| crystal | space group | system | method | volume [Å³/atom] | expt. |
|---|---|---|---|---|---|
| Ni4Nb2O9 (nickel niobium oxide) | P3c1 | - | r2SCAN+U | 10.6 | Ni4Nb2O9 (Pbcn): volume = 10.57 Å³/atom (diffraction) |
| DyScSb2 | R-3m | - | r2SCAN | 27.5 | - |
| pyrite-type PbO2 | Pa-3 | - | r2SCAN | 12.9 | PbO2 (P42/mnm): volume = 13.88 Å³/atom (diffraction) |
| CaIn2O4 | Fd-3m | - | r2SCANh | 14.2 | - |
| Be2Ge5N8 | Pnma | - | r2SCAN | 10.4 | - |
| intermetallic MnNiAl2 | Fm-3m | non-spin-polarized | r2SCAN | 11.8 | - |
| Y5SnS4 (yttrium tin sulfide) | I4/m | - | r2SCAN+rVV10 | 22.8 | - |
| ScNbO4 (scandium orthoniobate) | P2_1 | - | HSE06 | 11.8 | - |
| U2Fe2C3 (uranium iron carbide) | C2/m | - | r2SCAN | 12.6 | - |
| ZnSb2 (zinc antimonide) | P4_32_12 | - | r2SCAN+rVV10 | 26.8 | - |
| ordered InAs0.5P0.5 | P2/m | - | r2SCAN+rVV10 | 27.1 | - |
| delafossite CuLaO2 | - | - | HSEsol | 17.6 | volume = 18.10 Å³/atom (diffraction) |
| YNiB2 (yttrium nickel boride) | Pnma | - | r2SCAN | 11.7 | - |
| Ba4AgHgSnSb | R3m | - | r2SCAN+rVV10 | 36.0 | - |
| SrBeC2N4 | Ccce | - | r2SCANh | 11.4 | - |
| HgCsSbTe3 | P2_1/c | - | r2SCAN | 39.5 | - |
| GaGeP | P3m1 | - | r2SCAN | 21.1 | - |
| YZr2TaO8 (yttrium zirconium tantalum oxide) | P2/c | - | r2SCAN | 12.3 | - |
| Mg4O (magnesium oxide) | R-3m | - | r2SCAN | 17.0 | - |
| Zr4Hf8MgLi3N16 | I4/mmm | - | r2SCAN | 11.2 | - |
| SF4 (sulfur(IV) fluoride) | P2/c | - | r2SCAN+rVV10 | 16.0 | - |
| CdZnP4 | C2221 | - | HSEsol | 18.4 | - |
| intermetallic Ti4MoAl | Cmmm | - | r2SCAN | 16.3 | - |
| bixbyite Al2O3 | Ia-3 | - | r2SCAN | 8.8 | Al2O3 (R-3c): volume = 8.49 Å³/atom (298 K, diffraction) |
| CoNi3H8 (cobalt nickel hydride) | Pm-3m | - | r2SCAN | 5.4 | - |
| LiGeN | R3m | - | HSE06+D3 | 11.6 | - |
| AuAgAs2Te2 | C2 | - | r2SCAN+rVV10 | 25.5 | - |
| LiReC (lithium rhenium carbide) | F-43m | - | r2SCAN | 9.9 | - |
| CaTaN2 (calcium tantalum nitride) | Fd-3m | - | r2SCAN | 12.0 | - |
| BiScO4 (bismuth scandium oxide) | Cmmm | - | r2SCAN+rVV10 | 12.8 | - |
| As10S12O12 | R-3m | - | HSE06+D3 | 25.1 | - |
| BeB2CN4 | P1 | - | rev-vdW-DF2 | 8.9 | - |